orthorhombic RhFe (Cmmm) | LDA | density of states N(E) averaged over approximately EF ± 0.2 eV 1.396 states/eV per atom | ⟨vF⟩ 3.527 10⁵ m/s | spin polarization near EF -18.78 % | maximum site-projected spin moment 2.519 Bohr magnetons [experiment: RhFe (CsCl type, Pm-3m): ordered moment = 3.3 μB (for Fe, antiferromagnetic state, low temperature, near-equiatomic)]
monoclinic Ga₂Al₂SnO₈ (C2/m), (100) plane strained biaxially by +1% | r2SCAN | E(ε) − E(0) 2.413 meV per atom | mean biaxial stress (tension positive) 3.449 GPa
trigonal GeSi₅ (P3m1), (0001) plane strained biaxially by +1% | Tersoff (force field) | atomic volume 20.7 A^3/atom
orthorhombic Ta₂O₅ (Pmm2), [100] axis strained uniaxially by -0.5% | PBE | unit cell dimension a 3.847 Å | unit-cell parameter b 7.412 Å | c-axis lattice parameter 6.240 Å | density 8.249 g/cm^3 | average nearest-neighbor distance 1.944 Å | minimum first-shell coordination distance d_min of O 1.928 Å [experiment: unstrained Ta2O5 (phase not stated): density = 8.2 g/cm³ (given as specific gravity)]
zircon-type ZrSiO₄ | PBEsol | density 4.644 g/cm^3 | average nearest-neighbor distance 1.715 Å | unit cell dimension a 6.618 Å | c-axis lattice parameter 5.986 Å | average nearest-neighbor distance at the 8-coordinate Zr site 2.197 Å [experiment: density = 4.68 g/cm³ (zircon (high)), a = 6.607 Å (zircon, X-ray diffraction)]
trigonal PtTe₂ (P3̄m1) | PBE+D3(BJ) | atomic volume 23.9 A^3/atom [experiment: volume = 24.43 Å³/atom (diffraction)]
trigonal MnFe₅ (P3̄m1), (0001) plane strained biaxially by +1.5% | MEAM (force field) | E(ε) − E(0) 5.458 meV per atom | mean biaxial stress (tension positive) 4.813 GPa
orthorhombic Cd₂ZnF₆ (Immm), pressurized to 12 GPa | rev-vdW-DF2 | maximum first-shell bond length around fluorine 2.789 Å | ΔV/V0 -8.543 %
18H-SiC, (112̄0) plane strained biaxially by +1% | PET-MAD-S 1.6 (machine-learned potential) | atomic volume 10.5 A^3/atom [experiment: unstrained SiC (24-layer polytype, R3m): volume = 10.37 Å³/atom (diffraction)]
wurtzite InP (P6₃mc), (0001) plane strained biaxially by -1% | PBEsol | atomic volume 24.9 A^3/atom [experiment: unstrained InP (F-43m): volume = 25.03 Å³/atom (diffraction)]
monoclinic Ag₂In₂SeTe₃ (C2), (001) plane strained biaxially by -2.4% | PET-MAD-S 1.6+D3(BJ) (machine-learned potential) | E(ε) − E(0) 5.193 meV per atom | mean biaxial stress (tension positive) -1.133 GPa
rhombohedral SnSiGe₂ (R3m), -3% equibiaxial strain in (0001), other strain components zero | PET-MAD-S 1.6 (machine-learned potential) | E(ε) − E(0) 22.11 meV per atom | mean biaxial stress (tension positive) -5.077 GPa
monoclinic Ti₃VO₈ (Cm), (001) plane strained biaxially by -3% | mBJ | net magnetization 0.08 μB/atom
orthorhombic WRe₇ (Pmmm), [100] axis strained uniaxially by -1.5% | PBEsol | atomic volume 14.7 A^3/atom
monoclinic Sc₃AlO₆ (Cm) | PBEsol | formation energy per atom -3.40 eV per atom
rhombohedral Al₄C₃ (R3̄m), (0001) plane strained biaxially by +3% | HSE06 | calculated band-gap energy 2.09 eV [experiment: unstrained Al4C3 (R-3m): band gap = 2.3 eV (single crystal, optical absorption)]
orthorhombic TaW (Cmmm), (100) plane strained biaxially by -3.6% | EAM (force field) | E(ε) − E(0) 47.56 meV per atom | mean biaxial stress (tension positive) -12.10 GPa
zinc blende GaAs (F4̄3m) | HSE06 | calculated minimum direct band gap 1.269 eV [experiment: band gap = 1.43 eV (zincblende)]
AuGaSe2 (P3m1) | r2SCAN (remark: doubtful) | ⟨vF⟩ 3.500 10⁵ m/s
tetragonal LiNbO₃ (P4mm) | PBE | formation energy per atom -2.54 eV per atom [experiment: LiNbO3 (R3c): formation enthalpy = -1338 kJ/mol]
rhombohedral AlInO₃ (R3̄c), (0001) plane strained biaxially by +2% | PBE+D4 | calculated band-gap energy 1.65 eV
rhombohedral Ru₂Cu₅Al₅ (R3) | AM05 (remark: doubtful: it includes the strain energy of another functional's geometry) | formation energy per atom -0.16 eV per atom
tetragonal AlNbO₄ (P4̄2₁m) | PET-OMat-S (machine-learned potential) | lowest zone-centre optic mode frequency (negative when imaginary) -126.0 cm^-1
monoclinic HfCO₄ (Cc) | PBE | atomic volume 14.7 A^3/atom